[RPBE] Ti2Ni2SiGe (Pmn2_1, orthorhombic) (remark: doubtful: it includes the strain energy of another functional's geometry): energy of mixing from TiNiGe and TiNiSi in the Pnma structure = 0.408 meV/atom
[rSCAN] rock-salt YSb, La substituting for Y (La_Y), 1 out of 16: density of states within about 0.4 eV of the Fermi level = 0.117 states/eV per atom
[DFT (PBE)] RuCo2 (P-3m1, trigonal), (0001) slab, film 6.2 angstroms in thickness: work function = 5.0 eV
[PBE0@PBE] Cs2Mg2Cl3I3 (Pm, monoclinic): calculated band gap = 5.6 eV
[PBE+D3] MgCdCl4 (C2/m, monoclinic), Li substituting for Cd (Li_Cd), 1 out of 6 (remark: doubtful): net spin moment of the cell = 0.002 μB, largest spin moment on one atom = 0.001 μB
[DFT (PBE)] Li2AgBr3 (C2/m, monoclinic), (010) slab, film 18.0 angstroms in thickness: mean distance to the nearest neighbour = 2.691 Å, distance between the film's outermost nuclei = 16.06 Å, shortest distance between two atoms = 2.471 Å
[DFT (PBE)] HfZrCN (R3m, rhombohedral), neutral antisite C on the N sublattice (C_N), 28-atom supercell: mean outward shift of the defect site's first shell of neighbours = -0.011 Å, largest shift of a host atom = 0.014 Å
[PET-OMat-S (machine-learned potential)] Ga4As3P (P-43m, cubic): volume = 23 Å³ per atom
[DFT (PBEsol)] HfZrNbN3 (P3m1, trigonal), (11-20) slab, film 6.3 angstroms in thickness: surface energy = 2.8 J/m²
[rVV10] γ-GaSe (R3m): volume = 26 Å³ per atom [experiment: GaSe (P63/mmc): volume 24.24 Å³/atom (diffraction)]
[DFT (PBEsol)] omega-phase Ti: density of states within about 0.2 eV of the Fermi level = 0.968 states/eV per atom, mean Fermi velocity = 2.355 10⁵ m/s
[DFT (PBE)] zinc-blende BSb: highest zone-centre vibration of the computed cell = 613.2 cm⁻¹